First-principles data

PBE predicts that InPS4 in I-4 (+2% uniaxial strain along [100]) (remark: doubtful) has a hole conductivity effective mass (directional harmonic mean) of 0.973 m_0.

r2SCAN predicts that Co2Pd3Si10 in I4/mmm (-0.8% biaxial strain in the (001) plane) has a calculated VBM–CBM gap of 0.0 eV.

HSE06 predicts that CuLiClBr in P3m1 has a calculated VBM–CBM gap of 3.2 eV.

r2SCAN predicts that delafossite copper scandium oxide in R-3m (remark: without LO-TO splitting) has a maximum zone-center phonon frequency (no LO-TO splitting) of 700 cm^-1.

PET-OMat-S (machine-learned potential) predicts that GaCa4LiAs4 in Cm (+2.4% uniaxial strain along [001], other dimensions held) has a lowest Γ-point phonon frequency excluding acoustic modes (imaginary reported as negative) of 76.44 cm^-1.

r2SCAN gives ScTaO4 (scandium tantalate) in Cmc2_1 (+3% uniaxial strain along [010], other dimensions held) a strain energy of 4.691 meV per atom and a uniaxial stress (tension positive) of 4.659 GPa.

PBEsol predicts that Ca2PbO4 (calcium plumbate) in Pbam has a calculated Eg (direct) of 1.767 eV.

LDA predicts that ordered Mg0.25Zn0.75O in Cm has a calculated Eg (direct) of 1.546 eV. When Mg0.25Zn0.75O (alloy, P63mc) is measured, the band gap is 3.83 eV (film, optical absorption).

PBEsol predicts that zinc rhodium oxide spinel has a calculated VBM–CBM gap of 0.8 eV. In the lab, ZnRh2O4 (Fd-3m) shows a band gap of 2.2 eV (spinel, approximate value).

PET-OMAD-S+D3(BJ) (machine-learned potential) predicts that ordered Mg0.75Zn0.25S in Pm-3m (-1.5% biaxial strain in the (001) plane) (remark: without LO-TO splitting) has a maximum zone-center phonon frequency (no LO-TO splitting) of 367 cm^-1.

PBE predicts that ordered Ge0.25Si0.75 in P3m1 has a hole conductivity effective mass (directional harmonic mean) of 0.193 m_0.

HSEsol gives InTe in P63/mmc a calculated VBM–CBM gap of 0.8 eV. Experiment gives InTe (P63/mmc) a band gap of 1.8 eV (film, 2 layers, scanning tunnelling spectroscopy).

PBEsol predicts that an isolated sheet of InSbS3 has a mean nearest-neighbour distance of 2.507 Å, a height difference Δz between the highest and lowest atoms of 6.548 Å, a unit-cell parameter a of 3.718 Å, a lattice constant b of 14.38 Å and an avg. NN distance at the In site (3 neighbors) of 2.478 Å.

rigid-ion Morse (force field) predicts that ordered Mg0.5Zn0.5O in R-3m (+3% uniaxial strain along [11-20]) has a strain energy of 6.570 meV per atom and a uniaxial stress (tension positive) of 7.378 GPa.

PBE gives Fe (iron) in Fm-3m (remark: doubtful) an atomic volume of 10 Å³ per atom. Measurements on it find a volume of 11.58 Å³/atom (diffraction).

PBEsol predicts that PdPtCoFe9 in Pm (-1.6% uniaxial strain along [001]) has a magnetization M of 2.2 μB per atom.